{"compound": "GaCu2BS4", "space_group": "I-4", "system": "gap: HSE06, wavelength: 589, thickness: 500", "method": "an independent-particle absorption spectrum (r2SCAN, shifted to HSE06's gap)", "calculated blueshift of the optical absorption onset from the electronic band gap [eV]": 0.13, "n at 589 nm": 2.77, "Δn at 589 nm": 0.010}
{"compound": "InSbS4", "space_group": "P2/m", "method": "an independent-particle absorption spectrum (r2SCAN+rVV10, shifted to HSE06's gap)", "calculated blueshift of the optical absorption onset from the electronic band gap [eV]": 0.48, "Δn at 589 nm": 0.229, "n at 589 nm": 3.07}
{"compound": "double perovskite Sr2AlTaO6", "space_group": "Fm-3m", "method": "an independent-particle absorption spectrum (r2SCAN, shifted to HSE06's gap)", "calculated blueshift of the optical absorption onset from the electronic band gap [eV]": 0.30, "Δn at 589 nm": 0.000, "n at 589 nm": 2.01}
{"compound": "HfRb2O3", "space_group": "Cmcm", "system": "gap: HSE06, wavelength: 589, thickness: 500", "method": "an independent-particle absorption spectrum (r2SCAN, shifted to HSE06's gap)", "calculated blueshift of the optical absorption onset from the electronic band gap [eV]": 0.59, "n at 589 nm": 1.77, "Δn at 589 nm": 0.046}
{"compound": "CuInSeS", "space_group": "I212121", "system": "gap: HSE06, wavelength: 1310, thickness: 500", "method": "an independent-particle absorption spectrum (r2SCAN, shifted to HSE06's gap)", "calculated blueshift of the optical absorption onset from the electronic band gap [eV]": 0.04, "n at 1310 nm": 2.98, "Δn at 1310 nm": 0.058}
{"compound": "rock-salt MgS", "space_group": "Fm-3m", "system": "gap: G0W0, wavelength: 589, thickness: 500", "method": "an independent-particle absorption spectrum (r2SCAN, shifted to G0W0's gap)", "calculated blueshift of the optical absorption onset from the electronic band gap [eV]": 0.91, "n at 589 nm": 2.21, "Δn at 589 nm": 0.000, "measured": "refractive index = 2.268 (at 589 nm, 298 K)"}
{"compound": "SnAg2SeS2", "space_group": "Cmc21", "system": "gap: HSE06, wavelength: 589, thickness: 500", "method": "an independent-particle absorption spectrum (r2SCAN, shifted to HSE06's gap)", "calculated blueshift of the optical absorption onset from the electronic band gap [eV]": 0.03, "n at 589 nm": 2.95, "Δn at 589 nm": 0.241}
{"compound": "Ga4GeSb2Se", "space_group": "I-4", "method": "an independent-particle absorption spectrum (r2SCAN, shifted to G0W0's gap)", "calculated blueshift of the optical absorption onset from the electronic band gap [eV]": 0.12, "Δn at 589 nm": 0.262, "n at 589 nm": 4.60}
{"compound": "cubic Sn2K2O3", "system": "gap: HSE06, wavelength: 589, thickness: 500", "method": "an independent-particle absorption spectrum (r2SCAN+rVV10, shifted to HSE06's gap)", "calculated blueshift of the optical absorption onset from the electronic band gap [eV]": 0.05, "n at 589 nm": 2.41, "Δn at 589 nm": 0.000}
{"compound": "rhombohedral GaLaO3", "space_group": "R-3c", "method": "an independent-particle absorption spectrum (r2SCAN, shifted to HSE06's gap)", "calculated blueshift of the optical absorption onset from the electronic band gap [eV]": 0.19, "Δn at 589 nm": 0.048, "n at 589 nm": 2.10}
{"compound": "K2NiF4-type SnBa2O4", "system": "gap: HSE06, wavelength: 589, thickness: 500", "method": "an independent-particle absorption spectrum (r2SCAN, shifted to HSE06's gap)", "calculated blueshift of the optical absorption onset from the electronic band gap [eV]": 0.39, "n at 589 nm": 1.98, "Δn at 589 nm": 0.043}
{"compound": "Fe4K2O7", "space_group": "P-31m", "system": "gap: HSE06, wavelength: 248, thickness: 500", "method": "an independent-particle absorption spectrum (r2SCAN+U, shifted to HSE06's gap)", "calculated blueshift of the optical absorption onset from the electronic band gap [eV]": 0.52, "n at 248 nm": 2.18, "Δn at 248 nm": 0.005}
{"compound": "Ca3SbBO3", "space_group": "P63/mmc", "method": "an independent-particle absorption spectrum (r2SCAN, shifted to HSE06's gap)", "calculated blueshift of the optical absorption onset from the electronic band gap [eV]": 0.33, "Δn at 589 nm": 0.108, "n at 589 nm": 2.43}
{"compound": "β-MoMgO4", "method": "an independent-particle absorption spectrum (r2SCAN, shifted to HSE06's gap)", "calculated blueshift of the optical absorption onset from the electronic band gap [eV]": 0.13, "Δn at 589 nm": 0.034, "n at 589 nm": 1.95, "measured": "refractive index = 1.83 (powder, at 589 nm, middle principal value, grain immersion in white light)"}
{"compound": "SnZrO4", "space_group": "Cmmm", "system": "gap: own, wavelength: 589, thickness: 500", "method": "an independent-particle absorption spectrum (r2SCAN, shifted to PBE0's gap)", "calculated blueshift of the optical absorption onset from the electronic band gap [eV]": 0.71, "n at 589 nm": 1.97, "Δn at 589 nm": 0.114}
{"compound": "SnTe", "space_group": "Pnma", "system": "gap: HSE06, wavelength: 589, thickness: 500", "method": "an independent-particle absorption spectrum (r2SCAN+rVV10, shifted to HSE06's gap)", "calculated blueshift of the optical absorption onset from the electronic band gap [eV]": 0.69, "n at 589 nm": 5.71, "Δn at 589 nm": 0.690, "measured": "SnTe (rock salt, Fm-3m): refractive index = 6.5 (300 K)"}